First-principles data

At the HSE06 level, a neutral S vacancy (VS) (site 1 of 3) in orthorhombic Zn7S5Se2 in Imm2 (28-atom cell) shows a calculated largest energy gap near the Fermi level of 2.398 eV and a calculated ε(lowest unoccupied) − ε(highest occupied) of 2.398 eV.

According to HSE06, a neutral O vacancy (VO) (site 1 of 3) in h-MnLiBO3 (36-atom cell) (remark: not the ground state) has a calculated largest energy gap near the Fermi level of 2.700 eV, a calculated ε(lowest unoccupied) − ε(highest occupied) of 2.700 eV, a net μ_spin per cell of 30 μ_B and a largest local magnetic moment (spin contribution) of 4.351 μ_B.

According to DD-RSH-CAM, a Cd dopant on an In site (CdIn) in tetragonal indium aluminum phosphide (InAl4P5) in I-4m2 (1 in 5) has a calculated largest energy gap near the Fermi level of 1.850 eV, a calculated ε(lowest unoccupied) − ε(highest occupied) of 0.000 eV, a net μ_spin per cell of 1 μ_B and a largest local magnetic moment (spin contribution) of 0.085 μ_B.

According to DD-r2SCANH, CoSb2-type IrN2 has a calculated largest energy gap near the Fermi level of 0.802 eV and a calculated ε(lowest unoccupied) − ε(highest occupied) of 0.802 eV.

At the r2SCANh level, Ni substituting for V (site 3 of 4) in SrV4O10 in P-1 (1 in 8) (remark: doubtful) shows a calculated largest energy gap near the Fermi level of 1.241 eV.

According to HSE06, triclinic Hf2Cu2Sc2AsS7 in P1 (close pair) has a calculated largest energy gap near the Fermi level of 0.725 eV and a calculated ε(lowest unoccupied) − ε(highest occupied) of 0.725 eV.

At the HSE06 level, monoclinic NbOI3 in C2 shows a calculated largest energy gap near the Fermi level of 1.541 eV and a calculated ε(lowest unoccupied) − ε(highest occupied) of 1.541 eV.

At the HSE06 level, a P dopant on a Zn site (PZn) in orthorhombic ZnGeO3 in Pnma (1 in 8) shows a calculated largest energy gap near the Fermi level of 1.705 eV and a calculated ε(lowest unoccupied) − ε(highest occupied) of 0.000 eV.

At the HSE06 level, Si substituting for Ga (site 6 of 7) in Ga7P6As in R3m (1 in 21) shows a calculated largest energy gap near the Fermi level of 1.885 eV and a calculated ε(lowest unoccupied) − ε(highest occupied) of 0.000 eV.

According to PBEsol, a Co dopant on a Cu site (CoCu) in monoclinic Al2Cu2SSe3 in C2 (8.33% Co) has a calculated largest energy gap near the Fermi level of 0.446 eV and a calculated ε(lowest unoccupied) − ε(highest occupied) of 0.446 eV.

According to HSE06, a P dopant on a Se site (PSe) in trigonal Zn5MgS5Se in P3m1 (1 in 4) (remark: doubtful) has a calculated largest energy gap near the Fermi level of 2.365 eV.

According to r2SCAN+D4, a neutral Te-on-Zn antisite in BeZnTe2 in P3m1 (36-atom cell) has a calculated largest energy gap near the Fermi level of 0.779 eV and a calculated ε(lowest unoccupied) − ε(highest occupied) of 0.779 eV.

At the r²SCAN level, a Pt dopant on a Na site (PtNa) in tetragonal rubidium sodium sulfide (RbNaS) in P4/nmm (1 in 8) shows a calculated largest energy gap near the Fermi level of 1.819 eV and a calculated ε(lowest unoccupied) − ε(highest occupied) of 0.466 eV.

According to r²SCAN, C substituting for N (site 2 of 2) in Ga5N2P2As in Imm2 (1 in 10) has a calculated largest energy gap near the Fermi level of 0.792 eV and a calculated ε(lowest unoccupied) − ε(highest occupied) of 0.000 eV.

According to LAK, zircon-type VYO4 has a calculated largest energy gap near the Fermi level of 3.395 eV and a calculated ε(lowest unoccupied) − ε(highest occupied) of 3.395 eV. Experimentally, it has a band gap of 3.8 eV (zircon, single crystal, optical absorption and reflectance).

At the PBEsol level, a Li dopant on a Ga site (LiGa) in zinc blende GaN in F-43m (1 in 16) (remark: doubtful: the moment doesn't fit the electron count, so bands are partly filled on this k-mesh) shows a calculated largest energy gap near the Fermi level of 1.760 eV and a calculated ε(lowest unoccupied) − ε(highest occupied) of 0.000 eV. As measured, undoped GaN (β, F-43m) has a band gap of 3.23 eV (300 K, direct).

According to HSE06, monoclinic Sr2ZnNBi in P21/m has a calculated largest energy gap near the Fermi level of 0.627 eV and a calculated ε(lowest unoccupied) − ε(highest occupied) of 0.627 eV.

According to MS2, a neutral Ga vacancy (site 3 of 8) in Ga8Se3S5 in P1 (32-atom cell) has a calculated largest energy gap near the Fermi level of 1.420 eV and a calculated ε(lowest unoccupied) − ε(highest occupied) of 0.000 eV.

According to HSE06, a Te dopant on an I site (TeI) (next to 2 In, 3 Rb and 1 Tl) in monoclinic rubidium thallium indium iodide (Rb2TlInI4) in P2/m (1 in 16) has a calculated largest energy gap near the Fermi level of 2.043 eV, a calculated ε(lowest unoccupied) − ε(highest occupied) of 0.569 eV, a net μ_spin per cell of 1 μ_B and a largest local magnetic moment (spin contribution) of 0.292 μ_B.

At the HISS level, rhombohedral vanadium chromium gallium oxide (V2CrGaO6) in R3 (remark: doubtful) shows a calculated largest energy gap near the Fermi level of 3.986 eV.

At the HSE06 level, a Se dopant on a S site (SeS) (site 2 of 2) in orthorhombic magnesium zinc sulfide (MgZnS2) in Pna21 (1 in 16) shows a calculated largest energy gap near the Fermi level of 3.999 eV and a calculated ε(lowest unoccupied) − ε(highest occupied) of 3.999 eV.

According to optB88-vdW, tetragonal lead palladium fluoride (PbPdF4) in I4/mcm has a calculated largest energy gap near the Fermi level of 1.085 eV and a calculated ε(lowest unoccupied) − ε(highest occupied) of 1.085 eV.

At the mTASK level, a Sn dopant on an Al site (SnAl) (site 1 of 2) in tetragonal gallium aluminum arsenide (GaAl3As4) in I-42m (1 in 15) shows a calculated largest energy gap near the Fermi level of 2.607 eV and a calculated ε(lowest unoccupied) − ε(highest occupied) of 0.000 eV. In the lab, undoped Ga0.25Al0.75As (alloy, F-43m) shows a band gap of 2.0 eV (300 K, indirect, Schottky barrier photoresponse).

According to HSE06, a Mn dopant on a Ta site (MnTa) in trirutile Ta2ZnO6 (1 in 8) (remark: doubtful: the moment doesn't fit the electron count, so bands are partly filled on this k-mesh) has a calculated largest energy gap near the Fermi level of 2.564 eV, a calculated ε(lowest unoccupied) − ε(highest occupied) of 0.000 eV, a net μ_spin per cell of 2.25 μ_B and a largest local magnetic moment (spin contribution) of 2.980 μ_B. As measured, undoped Ta2ZnO6 (Pbcn) has a band gap of 4.36 eV.